Simulation summary

Stillinger-Weber (force field) predicts that HgZnSe2 (Cm) (uniaxial strain ∥ [001]: +2%) has a volume per atom of 25.5 Å^3/atom.

WC predicts that Si-III (P = 4 GPa) has a volume per atom of 17.6 Å^3/atom. In experiments on Si (Ia-3) at ambient pressure, the volume is 18.26 Å³/atom (diffraction).

HSE06 hybrid DFT gives SbGaO2S (P4mm) a volume per atom of 15.4 Å^3/atom.

GFN1-xTB (tight binding) predicts that Sn3Si2 (R-3m) has a volume per atom of 28.6 Å^3/atom.

rVV10 predicts that ZrGe3S2Se6 (Pm) has a volume per atom of 24.1 Å^3/atom.

DFT-LDA predicts that Y2CuAgSn (Amm2) (at 6 GPa) has a volume per atom of 19.8 Å^3/atom.

r2SCAN meta-GGA gives Al2Ti (P6_3/mmc) a volume per atom of 15.8 Å^3/atom. In experiments on Al2Ti (Cmmm), the volume is 16.09 Å³/atom (diffraction).

r2SCAN-L predicts that Cd2Mg2STe3 (Pmm2) has a volume per atom of 31.4 Å^3/atom.

r2SCAN meta-GGA predicts that Al8C2S7O (Cm) has a volume per atom of 18.6 Å^3/atom.

PET-OMat-S (machine-learned potential) predicts that B4PAs2Sb (Pmm2) ((100) biaxial strain, ε = +1%) has a volume per atom of 14.7 Å^3/atom.

mBEEF predicts that AuLiH2 (R-3m) (uniaxial strain ∥ [0001]: -1.5%) has a volume per atom of 10.6 Å^3/atom.

vdW-DF2 gives SnCuPdAg (I-4m2) a volume per atom of 18.9 Å^3/atom.

HSE12s predicts that Al2W (Cmcm) has a volume per atom of 14.9 Å^3/atom.

DFT (PBEsol) predicts that CdCaBaP2 (Cmc2_1) has a volume per atom of 25.6 Å^3/atom.

DFT (PBEsol) gives LiZnAsO4 (I-4) a volume per atom of 12.8 Å^3/atom.

DFT (PBEsol) predicts that filled β-cristobalite-type TaCsN2 has a volume per atom of 21.8 Å^3/atom.

SOGGA predicts that AlCuCoTa (Pmm2) has a volume per atom of 13.3 Å^3/atom.

rVV10 gives Sc2H2FBr3 (P3m1) a volume per atom of 17.2 Å^3/atom.

PET-OMAD-S (machine-learned potential) predicts that Sr4GeTeI2 (P2/m) (uniaxial strain ∥ [100]: +3%) has a volume per atom of 37.6 Å^3/atom.

r2SCAN+SOC predicts that PtV4 (R-3m) has a volume per atom of 13.5 Å^3/atom.

HISS gives Ga4NAs3 (Amm2) a volume per atom of 19.3 Å^3/atom.

r2SCAN meta-GGA gives B1 InP ((110) biaxial strain, ε = -1%) a volume per atom of 20.5 Å^3/atom. Experimentally, unstrained InP (F-43m) has a volume of 25.03 Å³/atom (diffraction).

DFT (PBEsol) predicts that AlCdPSe (R3m) has a volume per atom of 23.7 Å^3/atom.

HSE06 hybrid DFT predicts that NaNCO (R3m) has a volume per atom of 14.5 Å^3/atom. In the lab, it shows a volume of 13.93 Å³/atom (diffraction).

r2SCAN+rVV10 gives 2H-SnS2 ((10-10) biaxial strain, ε = -1.6%) a volume per atom of 22.5 Å^3/atom.

r2SCAN+SOC predicts that K3AlP2 (Ibam) has a volume per atom of 28.9 Å^3/atom. In the lab, K3AlP2 (P-1) shows a volume of 29.67 Å³/atom (diffraction).

HSE06+D3(BJ) predicts that Ga7InSe6S2 (P3m1) has a volume per atom of 23.4 Å^3/atom.

r2SCAN meta-GGA gives WLuO4 (P2/c) a volume per atom of 11.8 Å^3/atom.

PET-OMat-S (machine-learned potential) predicts that ScAl2N3 (I-4m2) (-1.5% uniaxial strain along [100]) has a volume per atom of 11.8 Å^3/atom.

r2SCAN meta-GGA predicts that Rb3TeF (Pm-3m) has a volume per atom of 33.8 Å^3/atom.

rVV10 predicts that Sn3Se2Te4 (P-3m1) has a volume per atom of 30.4 Å^3/atom.

BEEF-vdW gives Cu2Ca2PAs (P-6m2) (uniaxial strain ∥ [1-100]: +1.6%) a volume per atom of 20.0 Å^3/atom.